Computed values

formula & symmetry & case & method & result & experiment \\
\hline
InGa & Cmcm & on the lattice of InAl & GAM & DOS within ~0.2 eV of E_F 0.383 states/eV per atom; Fermi velocity averaged over the Fermi surface 12.38 10⁵ m/s & - \\
GaAl2Zr & P4/mmm & - & DFT-LDA & DOS within ~0.2 eV of E_F 0.456 states/eV per atom; Fermi velocity averaged over the Fermi surface 7.211 10⁵ m/s & - \\
stannite copper manganese tin selenide & I-42m & +2% equibiaxial strain in (001), other strain components zero & r2SCAN+rVV10 & DOS within ~0.2 eV of E_F 0.048 states/eV per atom; spin polarization around the Fermi energy 64.76 %; maximum atom-resolved spin moment 4.451 Bohr magnetons & - \\
SnCSi & Imm2 & +2.4% equibiaxial strain in (001), other strain components zero & DFT (r2SCAN) & DOS within ~0.2 eV of E_F 0.162 states/eV per atom; E_strain 14.88 meV atom⁻¹; mean in-plane stress (negative in compression) 5.502 GPa & - \\
NiPtFe & I4mm & - & AM05 & DOS within ~0.2 eV of E_F 0.824 states/eV per atom; Fermi velocity averaged over the Fermi surface 3.906 10⁵ m/s; spin polarization around the Fermi energy -50.36 %; maximum atom-resolved spin moment 2.865 Bohr magnetons & - \\
MgSc2In & Pmmm & - & hybrid DFT (HSE06) & DOS within ~0.2 eV of E_F 0.504 states/eV per atom; modulus of rigidity (Hill average) 45.84 GPa; modulus of elasticity (Hill average) 110.3 GPa; Poisson's ratio ν_H in the Hill approximation 0.203; polycrystalline longitudinal elastic wave velocity v_l 5.420 km/s; transverse acoustic velocity v_T in polycrystalline form 3.308 km/s & - \\
AuRu2Ca3 & P4/mmm & - & vdW-DF & DOS within ~0.2 eV of E_F 0.830 states/eV per atom; spin polarization around the Fermi energy -19.64 %; maximum atom-resolved spin moment 0.898 Bohr magnetons & - \\
Pb3SnC2Ge2 & Pmm2 & biaxial ε_∥ = -0.8%, (001) plane & r2SCAN+SOC & DOS within ~0.2 eV of E_F 0.237 states/eV per atom; E_strain 0.901 meV atom⁻¹; mean in-plane stress (negative in compression) -0.773 GPa & - \\
Rh3Ta & P63/mmc & - & LAK & DOS within ~0.2 eV of E_F 0.643 states/eV per atom & - \\
AuPt5 & Cmmm & - & DFT (PBEsol) & DOS within ~0.2 eV of E_F 1.396 states/eV per atom & - \\
Y5SbP4 & Immm & +2.25% shear strain between [010] and [001] & DFT-LDA & DOS within ~0.2 eV of E_F 0.134 states/eV per atom & - \\
GdTeSe2O & P4/nmm & - & DFT (PBEsol) & DOS within ~0.2 eV of E_F 0.145 states/eV per atom; spin polarization around the Fermi energy -1.08 %; maximum atom-resolved spin moment 6.783 Bohr magnetons & - \\
InZr2C & R3m & - & DFT (r2SCAN) & DOS within ~0.2 eV of E_F 0.255 states/eV per atom; Fermi velocity averaged over the Fermi surface 5.923 10⁵ m/s & - \\
Ni2Ti & Fd-3m & under uniaxial strain of +1.6% in the [001] direction & DFT-LDA & DOS within ~0.2 eV of E_F 1.333 states/eV per atom; E_strain 2.094 meV atom⁻¹; uniaxial stress (tension positive) 3.322 GPa & - \\
InSH & P-6m2 & keeping the LaSH lattice & DFT (PBEsol) & DOS within ~0.2 eV of E_F 0.456 states/eV per atom; Fermi velocity averaged over the Fermi surface 4.841 10⁵ m/s & - \\
NiIr5 & P4/mmm & - & OFR2 & DOS within ~0.2 eV of E_F 1.009 states/eV per atom & - \\
RuCo3GeSi3 & R3 & - & DFT (r2SCAN) & DOS within ~0.2 eV of E_F 0.376 states/eV per atom; spin polarization around the Fermi energy -48.20 %; maximum atom-resolved spin moment 0.478 Bohr magnetons & - \\
AlZnZr2 & P4/mmm & - & DFT (r2SCAN) & DOS within ~0.2 eV of E_F 0.786 states/eV per atom; Fermi velocity averaged over the Fermi surface 3.438 10⁵ m/s; directionally averaged bare plasma frequency 4.156 eV; intraband plasma frequency ω_p (E ∥ ab) 4.745 eV; intraband plasma frequency ω_p (E ∥ c) 2.606 eV; ρ × λ (directional average) 11.78 10⁻¹⁶ Ω m² & - \\
In2YbSb2 & P-3m1 & - & DFT (PBEsol) & DOS within ~0.2 eV of E_F 1.241 states/eV per atom & - \\
Hf2ZrSe4Te2 & P3m1 & keeping the ZrPt2Se4Te2 lattice & rVV10 & DOS within ~0.2 eV of E_F 0.213 states/eV per atom & - \\
LaPtZnAl2 & I4mm & - & WC & DOS within ~0.2 eV of E_F 0.597 states/eV per atom & - \\
Ti2CO & R3m & - & WC & DOS within ~0.2 eV of E_F 0.213 states/eV per atom; Fermi velocity averaged over the Fermi surface 2.795 10⁵ m/s & - \\
Au2Ti & I4/mmm & - & TM & DOS within ~0.2 eV of E_F 0.503 states/eV per atom; Fermi velocity averaged over the Fermi surface 2.680 10⁵ m/s; spin polarization around the Fermi energy 41.89 %; maximum atom-resolved spin moment 0.317 Bohr magnetons & - \\
PtCa2N2 & I4/mmm & - & DFT (r2SCAN) & DOS within ~0.2 eV of E_F 0.771 states/eV per atom; directionally averaged bare plasma frequency 2.968 eV; intraband plasma frequency ω_p (E ∥ ab) 2.183 eV; intraband plasma frequency ω_p (E ∥ c) 4.111 eV; ρ × λ (directional average) 16.58 10⁻¹⁶ Ω m²; product of resistivity and electron mean free path in the ab plane 23.68 10⁻¹⁶ Ω m² & - \\
Au5AgPt2 & I4/mmm & - & TM & DOS within ~0.2 eV of E_F 0.416 states/eV per atom & - \\
Al2PtNi & P4/mmm & - & DFT (r2SCAN) & DOS within ~0.2 eV of E_F 0.405 states/eV per atom; Fermi velocity averaged over the Fermi surface 6.748 10⁵ m/s & - \\
AgZnZr & I4mm & - & DFT (r2SCAN) & DOS within ~0.2 eV of E_F 0.848 states/eV per atom; Fermi velocity averaged over the Fermi surface 4.353 10⁵ m/s; directionally averaged bare plasma frequency 5.325 eV; intraband plasma frequency ω_p (E ∥ ab) 5.586 eV; intraband plasma frequency ω_p (E ∥ c) 4.759 eV; ρ × λ (directional average) 8.790 10⁻¹⁶ Ω m² & - \\
RhNbZr2 & P4/mmm & keeping the Zr2NbAu lattice & LDA+SOC & DOS within ~0.2 eV of E_F 1.156 states/eV per atom; Fermi velocity averaged over the Fermi surface 3.406 10⁵ m/s & - \\
Ti3VSi2Ge2 & Pm & - & rMS-RPBEl & DOS within ~0.2 eV of E_F 0.579 states/eV per atom & - \\
Sn2AgTe3 & Immm & - & r2SCAN+rVV10 & DOS within ~0.2 eV of E_F 0.365 states/eV per atom & - \\
Zr3SSeTe4 & P3m1 & +2% biaxial strain in the (0001) plane, other dimensions held & hybrid DFT (HSE06) & DOS within ~0.2 eV of E_F 0.071 states/eV per atom & - \\
Ag & Fm-3m & -0.8% uniaxial strain along [111] & AM05 & DOS within ~0.2 eV of E_F 0.261 states/eV per atom; Fermi velocity averaged over the Fermi surface 14.23 10⁵ m/s; directionally averaged bare plasma frequency 9.213 eV; intraband plasma frequency ω_p (E ∥ ab) 9.200 eV; intraband plasma frequency ω_p (E ∥ c) 9.238 eV; ρ × λ (directional average) 8.372 10⁻¹⁶ Ω m² & unstrained Ag (Fm-3m): plasma energy 8.9 eV (Drude fit to optical data), plasma energy 8.88 eV (Drude fit to reflectance), plasma energy 8.81 eV \\